Simulation summary

Formula; Symmetry; Case; Theory; Remark; Result; lab value
Ba4Nb2O9; P63/m; -; DFT-r2SCAN; -; net magnetic moment 0.00 μB per atom; -
hexagonal GeSb4Te7; P-3m1; interstitial Co; r²SCAN+rVV10, against HSE06's band edges; -; "defect's donor level, below the conduction-band bottom 0.26 eV; defect's acceptor level, above the valence-band top 0.25 eV; defect's deepest level, from the nearer band edge 0.25 eV"; -
CrTi15S32; R-3m; -; r²SCANh; the magnetic order is undecided; net magnetic moment 0.07 μB per atom; -
Sn4(C2O4)(PO4)2(001) surface; P2_1/c; -; DFT-r2SCAN; -; surface energy 0.37 J/m²; -
TlCuHfSe3(010) surface; Cmcm; -; DFT-r2SCAN; -; ionization potential 3.89 eV; -
Fe2Al(11-2) surface; C2/m; -; DFT-r2SCAN; -; surface energy 2.07 J/m²; -
SrGa2S4; Cccm; -; DFT-HSE06; -; "calculated least direct gap 3.94 eV; calculated band gap with spin-orbit coupling 3.84 eV"; SrGa2S4 (orthorhombic, Fddd): band gap = 4.4 eV
PbSnO2; Pmmn; scheme: MBD-FI, parts: layers; HSE06 without dispersion (on r²SCAN+rVV10's structures); -; exfoliation energy in HSE06 without a dispersion term 2.9 meV/Å²; -
AgAu3In4Te8; P1; -; r²SCAN+rVV10; -; bulk modulus 50 GPa; -
GeMoO4; I4_1md; -; r²SCAN+U; -; formation energy -1.95 eV per atom; -
YNiAl5(001) surface; P4/mmm; non-spin-polarized; DFT-r2SCAN; -; surface energy 1.15 J/m²; -
Zn16NbW7O32; C2; -; r²SCAN+U; -; bulk modulus 93 GPa; -
Ti5O2(22-1) surface; C2/c; -; DFT-r2SCAN; -; surface energy 2.03 J/m²; -
AcHgBi2; P4/nmm; -; DFT-PBEsol; -; formation energy -0.58 eV per atom; -
Pd12PbBi3; Pmm2; -; DFT-r2SCAN; -; volume 17.1 Å³ per atom; -
PbZn2GeN4; Pmn2_1; -; DFT-r2SCAN; -; "density 7.54 g/cm³; energy above competing phases 203 meV/atom; cohesive energy 3.57 eV/atom"; -
Na2Au4Zn3(001) surface; Cmcm; -; DFT-r2SCAN; on (001), next to Au; "barrier to splitting gaseous H2 in r2SCAN 0.49 eV; transition-state energy for splitting H2 in r2SCAN 0.49 eV; energy of H2's fragments side by side in r2SCAN -0.06 eV"; -
BiSc7Cr8Te8O48; P-1; -; r²SCAN+U; -; volume 11.4 Å³ per atom; -
Tc2Co3Al; Cmmm; -; DFT-r2SCAN; -; calculated band gap 0.00 eV; -
Sr3ZnNb2O9(01-12) surface; P-3m1; -; DFT-r2SCAN; -; ionization potential 5.81 eV; -
LaPd5(20-21) surface; P6/mmm; -; DFT-r2SCAN; -; work function 4.07 eV; -
Sr2SbCl; R-3m; (10-17) surface; DFT-r2SCAN; -; surface energy 0.35 J/m²; -
Sr5Cu2O8; I4/mmm; (101) surface; DFT-r2SCAN; on (101), nearest to Cu and O; "barrier to splitting adsorbed H2 in r2SCAN 0.80 eV; barrier to splitting gaseous H2 in r2SCAN 0.694 eV; transition-state energy for splitting H2 in r2SCAN 0.69 eV"; -
Mg3Zn12GeSe16; I-4m2; -; r²SCANh; -; "calculated band gap with spin-orbit coupling 1.29 eV; density 4.76 g/cm³; energy above competing phases 49 meV/atom"; -
NaBaGaS3; Pnma; -; PBEsol ΔSCF, scaled to measurement; -; estimated energy of Ce³⁺'s lowest 4f-5d absorption 3.21 eV; -
Ge2IrSi21O48; C2; -; DFT-r2SCAN; -; "shear modulus 40 GPa; Young's modulus 90 GPa"; -
Nd5Bi3; P6_3/mcm; -; r²SCAN+rVV10; -; formation energy -0.97 eV per atom; -
BaPd2Cd3; P6/mmm; -; r²SCAN+rVV10; -; formation energy -0.46 eV per atom; -
Nb6PdPt(321) surface; Pm-3; -; DFT-r2SCAN; -; work function 3.93 eV; -
Ta3GaN; Cmcm; (130) surface; DFT-r2SCAN; on (130), with the saddle 0.34 eV below the gas; barrier to splitting gaseous H2 in r2SCAN 0 eV; -
WRu3; P6_3/mmc; V in dilute solid solution; DFT-r2SCAN; -; "heat of solution of V -0.15 eV; heat of solution of V at saturation 0.53 eV; change of volume by one atom of V -2.2 Å³; binding energy of V with a vacancy 0.11 eV"; -
MgHgCd2Se4; I-42m; -; HSE06 with spin-orbit coupling where it matters, averaged at 300 K, over all directions; -; mean hole mass in HSE06 0.80 mₑ; -